Computed values

Formula	Symmetry	Case	experimental value	Functional	Remark	Result
tetragonal ordered SrHf0.5Zr0.5O3	I4/m, tetragonal	-	-	r2SCAN	doubtful: two programs disagree under PBEsol	hole mass (harmonic mean over directions) 2.486 m_e
tetragonal LaScZn2	P4/mmm, tetragonal	-	-	PET-OMat-S (machine-learned potential)	-	elastic constant C44 34.38 GPa; Poisson's ratio (Hill average) 0.310
MgTiRhAl	F-43m	-	-	PBEsol	-	formation energy -0.55 eV per atom
tetragonal Sr2InO4	I4/mmm, tetragonal	-	-	AM05	-	volume 15.4 Å³ per atom
tetragonal AgCu2Br4	I-4, tetragonal	-	-	GFN1-xTB (tight binding)	-	elastic constant C33 18.33 GPa; elastic constant C44 7.53 GPa; Poisson's ratio (Hill average) 0.320; longitudinal speed of sound in a polycrystal 2.132 km/s; transverse speed of sound in a polycrystal 1.097 km/s; elastic Debye temperature 118.7 K
Cu2HgSnSTe3	Cm	at 3 GPa	-	PET-OMat-S (machine-learned potential)	-	lowest optical phonon at the zone centre (negative if imaginary) 26.67 cm⁻¹
tetragonal Ca2RhNiGe2	P-4m2, tetragonal	-	-	MS-B86bl	doubtful: it relaxed to a cell whose proportions differ from the given one's by over 8%	volume 20.2 Å³ per atom
hexagonal Zr3C2As	P6_3/mmc, hexagonal	-	-	r2SCAN+D3(BJ)	-	density of states within about 0.4 eV of the Fermi level 0.304 states/eV per atom
tetragonal ordered ZrIn0.5Al0.5	P4/mmm, tetragonal	-	-	r2SCAN	-	resistivity from phonons at 300 K (in the basal plane) 15.54 μΩ cm; resistivity from phonons at 300 K (along c) 61.73 μΩ cm; electron-phonon coupling constant λ 0.394; electrons' mean free path at 300 K 6.920 nm
Lu2MnCo2	Immm	-	-	HSE06	doubtful: it relaxed to a cell whose proportions differ from the given one's by over 8%; without LO-TO splitting	highest zone-center phonon frequency 257 cm⁻¹
MnNiAl	P4/nmm	-	-	optB88-vdW+SOC	-	computed band gap 0.00 eV
LaCoAgSi2	F222	-	-	LDA (VWN)	-	density of states within about 0.4 eV of the Fermi level 0.769 states/eV per atom; spin polarisation near the Fermi level -33.28 %; largest spin moment on one atom 0.892 μB
triclinic ordered WOI0.5Br1.5	P1, triclinic	-	-	TM	doubtful: it includes the strain energy of another functional's geometry	formation energy -1.09 eV per atom
orthorhombic Zr2Fe2Al	Immm, orthorhombic	-1.5% uniaxial strain along [100]	-	EAM (force field)	without LO-TO splitting	highest zone-center phonon frequency 365 cm⁻¹
C54 TiGe2	Fddd, orthorhombic	-1% uniaxial strain along [001]	unstrained TiGe2 (Fddd): volume = 15.97 Å³/atom (diffraction)	PBEsol	-	volume 15.4 Å³ per atom
trigonal Sn2PtSe6	P-31m, trigonal	-	-	DD-RSH-CAM	-	computed smallest direct gap 1.763 eV
orthorhombic TiV2C	Cmcm, orthorhombic	-	-	HSE06	-	lowest optical phonon at the zone centre (negative if imaginary) 190.3 cm⁻¹
orthorhombic ordered YSc0.5In0.5N2	Pmmm, orthorhombic	-	-	PET-MAD-S 1.6 (machine-learned potential)	-	volume 13.4 Å³ per atom
orthorhombic PbSi3CGe3	Pmm2, orthorhombic	-	-	PET-MAD-S 1.6 (machine-learned potential)	-	formation energy 0.27 eV per atom
cubic Mg2Si	-	+1% biaxial strain in the (111) plane	unstrained Mg2Si (antifluorite, Fm-3m): smallest direct gap = 2.27 eV (E0 transition at k = 0, tentative assignment, electroreflectance)	HSE06	-	computed smallest direct gap 2.444 eV
trigonal Pb5SnS4Se2	P-3m1, trigonal	+1.2% biaxial strain in the (11-20) plane	-	LC-ωPBE	-	computed smallest direct gap 4.377 eV; energy relative to the unstrained cell 2.628 meV/atom; mean in-plane stress, positive in tension 1.293 GPa
orthorhombic ordered Ba0.25Sr0.5Ca0.25Se	Cmmm, orthorhombic	-0.75% biaxial strain in the (010) plane	-	r2SCAN	-	static dielectric constant 11.0
O1-NiO2	-	-	-	rVV10	-	computed band gap 0.71 eV
MgZr3N	Pm-3m	-	-	HSE06	-	formation energy -0.77 eV per atom
trigonal ordered Hf1.5Zr0.5BS	P3m1, trigonal	-	-	MACE-MPA-0 (machine-learned potential)	-	volume 16.1 Å³ per atom
rhombohedral ordered Cs0.5K0.5Br	R-3m, rhombohedral	-	-	BLYP+D3	without LO-TO splitting	highest zone-center phonon frequency 126 cm⁻¹
monoclinic GaSb4As5	Cm, monoclinic	-	-	HISS	doubtful	mean electron effective mass 0.54 electron masses
orthorhombic FeAs2	Pnnm, orthorhombic	-	band gap = 0.2 eV (marcasite, single crystal, electrical resistivity)	HSE06	doubtful: the k-points may have missed a band edge, or a crossing of bands	computed band gap 1.29 eV
orthorhombic MgTa2O6	Imm2, orthorhombic	-	MgTa2O6 (P42/mnm): optical gap = 4.28 eV (at an unstated temperature, from the absorption edge in transmission, on a single crystal)	HSE06	-	computed band gap 4.51 eV
tetragonal Sr4BiTe2Br	I4/mmm, tetragonal	-	-	r2SCAN+D4	-	computed band gap 1.32 eV
CuAl2-type Ta2Ni	I4/mcm	-	volume = 15.69 Å³/atom (diffraction)	rVV10	-	volume 16.0 Å³ per atom
orthorhombic TaGa3	Fmmm, orthorhombic	-	-	r2SCAN	-	density of states within about 0.4 eV of the Fermi level 0.198 states/eV per atom; highest zone-centre vibration of the computed cell 244.2 cm⁻¹